LDA predicts that PbTiSe3 (No. 99) has a density of states N(E) averaged over approximately EF ± 0.2 eV of 0.137 states/eV per atom. WC predicts that HfMoC (P3m1) has a density of states N(E) averaged over approximately EF ± 0.2 eV of 0.682 states/eV per atom and a mean magnitude of the group velocity on the Fermi surface of 2.194 10⁵ m/s. PBEsol predicts that CaF2-type PtGa2 ((110) plane strained biaxially by -3%) has a density of states N(E) averaged over approximately EF ± 0.2 eV of 0.370 states/eV per atom, a mean magnitude of the group velocity on the Fermi surface of 10.61 10⁵ m/s, an unscreened plasma energy averaged over polarisation directions of 8.311 eV, a ρ0λ averaged over transport directions of 8.039 10⁻¹⁶ Ω m² and a mean biaxial stress (tension positive) of -5.119 GPa. r2SCAN predicts that δ-HfN ((110)-plane biaxial strain: -3.6%, cell clamped out of plane) has a density of states N(E) averaged over approximately EF ± 0.2 eV of 0.271 states/eV per atom, a mean magnitude of the group velocity on the Fermi surface of 11.68 10⁵ m/s, an unscreened plasma energy averaged over polarisation directions of 9.798 eV, a ρ0λ averaged over transport directions of 6.277 10⁻¹⁶ Ω m², an E(ε) − E(0) of 68.73 meV per atom and a mean biaxial stress (tension positive) of -28.88 GPa. Experiment gives HfN (Fm-3m) a plasma energy of 7.3 eV (film, 295 K, Drude-Lorentz fit to published optical spectra). revTPSS gives Ba (No. 229) (under an applied pressure of 1.5 GPa) a density of states N(E) averaged over approximately EF ± 0.2 eV of 1.272 states/eV per atom and a mean magnitude of the group velocity on the Fermi surface of 3.873 10⁵ m/s. RPBE gives CsCl-type MgPd (Pm-3m) (-1% biaxial strain in the (001) plane) a density of states N(E) averaged over approximately EF ± 0.2 eV of 0.419 states/eV per atom, an unscreened plasma energy averaged over polarisation directions of 7.264 eV, a Drude ħω_p (ab-plane component) of 7.052 eV, a ħω_p,c of 7.671 eV, a ρ0λ averaged over transport directions of 8.698 10⁻¹⁶ Ω m² and an in-plane ρλ product of 8.744 10⁻¹⁶ Ω m². PBE+D4 predicts that fcc Al has a density of states N(E) averaged over approximately EF ± 0.2 eV of 0.377 states/eV per atom, a mean magnitude of the group velocity on the Fermi surface of 14.84 10⁵ m/s, an unscreened plasma energy averaged over polarisation directions of 12.40 eV and a ρ0λ averaged over transport directions of 5.063 10⁻¹⁶ Ω m². In experiments on Al (Fm-3m), the plasma energy is 14.98 eV and the product of resistivity and mean free path is 7.6 10⁻¹⁶ Ω m² (single crystal, by Fuchs' model, residual resistivity against thickness). rev-vdW-DF2 predicts that L12 ScPd3 (Pm-3m) has a density of states N(E) averaged over approximately EF ± 0.2 eV of 0.686 states/eV per atom and a mean magnitude of the group velocity on the Fermi surface of 3.668 10⁵ m/s. PBE gives Hf2CP (No. 164) a density of states N(E) averaged over approximately EF ± 0.2 eV of 0.514 states/eV per atom, a mean magnitude of the group velocity on the Fermi surface of 3.377 10⁵ m/s, a polycrystalline shear modulus in the Voigt-Reuss-Hill approximation of 85.35 GPa, a Hill Young's modulus EH of 221.3 GPa, an elastic stiffness constant C11 of 328.3 GPa and an elastic stiffness constant C12 of 110.5 GPa. LDA gives CsCl-type LaIn a density of states N(E) averaged over approximately EF ± 0.2 eV of 0.635 states/eV per atom and a mean magnitude of the group velocity on the Fermi surface of 3.149 10⁵ m/s. PBEsol predicts that VRuSi (No. 216) (keeping the VCoSi lattice) has a density of states N(E) averaged over approximately EF ± 0.2 eV of 1.285 states/eV per atom and a mean magnitude of the group velocity on the Fermi surface of 2.762 10⁵ m/s. PBEsol predicts that antiperovskite Sc3InC (remark: doubtful) has a density of states N(E) averaged over approximately EF ± 0.2 eV of 0.152 states/eV per atom. rev-vdW-DF2 gives D022 TiAl3 (I4/mmm) a density of states N(E) averaged over approximately EF ± 0.2 eV of 0.447 states/eV per atom and a mean magnitude of the group velocity on the Fermi surface of 4.523 10⁵ m/s. PBEsol predicts that IrAl3 (No. 194) has a density of states N(E) averaged over approximately EF ± 0.2 eV of 0.239 states/eV per atom. AM05 gives VAl3 (I4/mmm) (on the lattice of AgAl3) (remark: doubtful) a density of states N(E) averaged over approximately EF ± 0.2 eV of 0.317 states/eV per atom. r2SCAN predicts that hcp Ti has a density of states N(E) averaged over approximately EF ± 0.2 eV of 0.902 states/eV per atom, a mean magnitude of the group velocity on the Fermi surface of 3.021 10⁵ m/s, an unscreened plasma energy averaged over polarisation directions of 3.907 eV, a Drude ħω_p (ab-plane component) of 3.844 eV, a ħω_p,c of 4.031 eV and a ρ0λ averaged over transport directions of 12.07 10⁻¹⁶ Ω m². In experiments on it, the plasma energy is 2.52 eV (Drude fit by eye to infrared optical constants).